GeBi2SeTe3 [Imm2] was studied in PET-MAD-S 1.6 (machine-learned potential) (remark: without LO-TO splitting), where its highest phonon wavenumber at q = 0 (without LO–TO splitting) equals 170 1/cm. rock-salt manganese monosulfide was studied in PET-OMat-S (machine-learned potential) (remark: not the ground state; without LO-TO splitting), where its highest phonon wavenumber at q = 0 (without LO–TO splitting) equals 259 1/cm. When it is measured, the highest zone-centre phonon is 185 cm⁻¹ (rock salt, infrared reflectance). Within PET-OMat-S (machine-learned potential), FeMgO2 [P4/mmm] (remark: without LO-TO splitting) is found to have a highest phonon wavenumber at q = 0 (without LO–TO splitting) of 663 1/cm. A 2D sheet of germanium monophosphide (in-plane εxx = εyy = +2.25%) was studied in LDA (remark: without LO-TO splitting), where its highest phonon wavenumber at q = 0 (without LO–TO splitting) equals 367 1/cm. HfIrSi [P-62m] was studied in PET-OMat-S (machine-learned potential) (remark: without LO-TO splitting), where its highest phonon wavenumber at q = 0 (without LO–TO splitting) equals 382 1/cm. indium(II) telluride [I4/mcm] was studied in PBEsol (remark: without LO-TO splitting), where its highest phonon wavenumber at q = 0 (without LO–TO splitting) equals 183 1/cm. BiAgLi2 [Cmcm] was studied in r2SCAN (remark: doubtful; without LO-TO splitting), where its highest phonon wavenumber at q = 0 (without LO–TO splitting) equals 342 1/cm. Within PET-OMAD-S (machine-learned potential), ordered In0.25Ga0.25Al0.5P [R3m] (remark: without LO-TO splitting) is found to have a highest phonon wavenumber at q = 0 (without LO–TO splitting) of 450 1/cm. Ge2Sb2Se2Te3 [Cm] was studied in MACE-MPA-0 (machine-learned potential) (remark: without LO-TO splitting), where its highest phonon wavenumber at q = 0 (without LO–TO splitting) equals 166 1/cm. Within PET-MAD-S 1.6 (machine-learned potential), Al3Ti2C4 [P6_3/mmc] (remark: without LO-TO splitting) is found to have a highest phonon wavenumber at q = 0 (without LO–TO splitting) of 902 1/cm. Within PET-OMAD-S (machine-learned potential), Pb3SnSe2Te2 [C2/m] (remark: without LO-TO splitting) is found to have a highest phonon wavenumber at q = 0 (without LO–TO splitting) of 120 1/cm. SnBaS2 [R-3m] (in the unit cell of PbSnS2) was studied in PBE (remark: without LO-TO splitting), where its highest phonon wavenumber at q = 0 (without LO–TO splitting) equals 256 1/cm.